DFT results

InAl2P2As (space group I-4m2) by SCAN => stiffness matrix element C13 60.33 GPa, stiffness matrix element C33 114.6 GPa, stiffness matrix element C44 28.68 GPa, ν_VRH 0.315, estimated Vickers hardness (empirical correlation) 5.062 GPa, vL (polycrystal) 5.779 km/s
WGeC2 (space group P-4m2) by PBEsol => stiffness matrix element C13 144.9 GPa, stiffness matrix element C33 332.6 GPa, stiffness matrix element C44 75.68 GPa, polarization-averaged intraband plasma energy 5.882 eV, Drude plasma frequency for light polarized in the basal plane 6.202 eV, intraband plasma energy for polarisation parallel to the c axis 5.183 eV
LaCu2 (space group P6/mmm) by LDA => stiffness matrix element C13 64.26 GPa, stiffness matrix element C33 85.11 GPa, stiffness matrix element C44 25.44 GPa, ν_VRH 0.387, vL (polycrystal) 3.792 km/s, speed of sound (shear waves, polycrystal) 1.629 km/s
TiHfCN (space group P3m1) by PBEsol => stiffness matrix element C13 117.8 GPa, stiffness matrix element C33 552.5 GPa, stiffness matrix element C44 114.0 GPa, polarization-averaged intraband plasma energy 4.362 eV, Drude plasma frequency for light polarized in the basal plane 3.639 eV, intraband plasma energy for polarisation parallel to the c axis 5.530 eV
YGaN₂ (space group P4̄m2) by PBE => stiffness matrix element C13 107.2 GPa, stiffness matrix element C33 161.5 GPa, stiffness matrix element C44 32.23 GPa, ν_VRH 0.372, vL (polycrystal) 5.770 km/s, speed of sound (shear waves, polycrystal) 2.607 km/s
lithium cyanamide (Li₂CN₂) (space group I4/mmm), +2% uniaxial strain along [001] by PBEsol => stiffness matrix element C13 39.33 GPa, stiffness matrix element C33 150.2 GPa, stiffness matrix element C44 9.10 GPa, strain energy 1.410 meV atom⁻¹, uniaxial stress (tension positive) 2.122 GPa, ν_VRH 0.341
D022 TlPd₃ by PBEsol => stiffness matrix element C13 155.3 GPa, stiffness matrix element C33 193.4 GPa, stiffness matrix element C44 77.37 GPa, ν_VRH 0.371, vL (polycrystal) 4.110 km/s, speed of sound (shear waves, polycrystal) 1.860 km/s
HgZn2SSe2 (space group I-4m2) by PBEsol => stiffness matrix element C13 54.84 GPa, stiffness matrix element C33 84.51 GPa, stiffness matrix element C44 31.88 GPa, ν_VRH 0.337, vL (polycrystal) 3.918 km/s, speed of sound (shear waves, polycrystal) 1.942 km/s
ZrHfN₂ (space group R3̄m), on the lattice of ZrTiN2 by PBEsol => stiffness matrix element C13 316.9 GPa, stiffness matrix element C33 579.3 GPa, stiffness matrix element C44 297.8 GPa, ν_VRH 0.282, vL (polycrystal) 7.625 km/s, speed of sound (shear waves, polycrystal) 4.199 km/s
AlB2-type tantalum diboride by PBEsol => stiffness matrix element C13 212.2 GPa, stiffness matrix element C33 479.3 GPa, stiffness matrix element C44 235.1 GPa, polarization-averaged intraband plasma energy 9.228 eV, Drude plasma frequency for light polarized in the basal plane 9.114 eV, intraband plasma energy for polarisation parallel to the c axis 9.450 eV
stishovite (silica), at 16 GPa by PBEsol => stiffness matrix element C13 229.0 GPa, stiffness matrix element C33 802.2 GPa, stiffness matrix element C44 270.1 GPa, ν_VRH 0.245, vL (polycrystal) 12.28 km/s, speed of sound (shear waves, polycrystal) 7.140 km/s [measured: SiO2 (P42/mnm) at ambient pressure: C44 258 GPa (single crystal, Brillouin scattering), transverse speed of sound 7.174 km/s (polycrystal, ultrasonic); SiO2 (stishovite (rutile structure), P42/mnm) at ambient pressure: C13 203 GPa (298 K), C33 776 GPa (298 K); SiO2 (stishovite, P42/mnm) at ambient pressure: Poisson's ratio 0.217, longitudinal speed of sound 11.92 km/s (300 K)]
AlB2-type ScB2 (space group P6/mmm) by PBEsol => stiffness matrix element C13 77.25 GPa, stiffness matrix element C33 381.3 GPa, stiffness matrix element C44 194.4 GPa, ν_VRH 0.122, vL (polycrystal) 11.22 km/s, speed of sound (shear waves, polycrystal) 7.356 km/s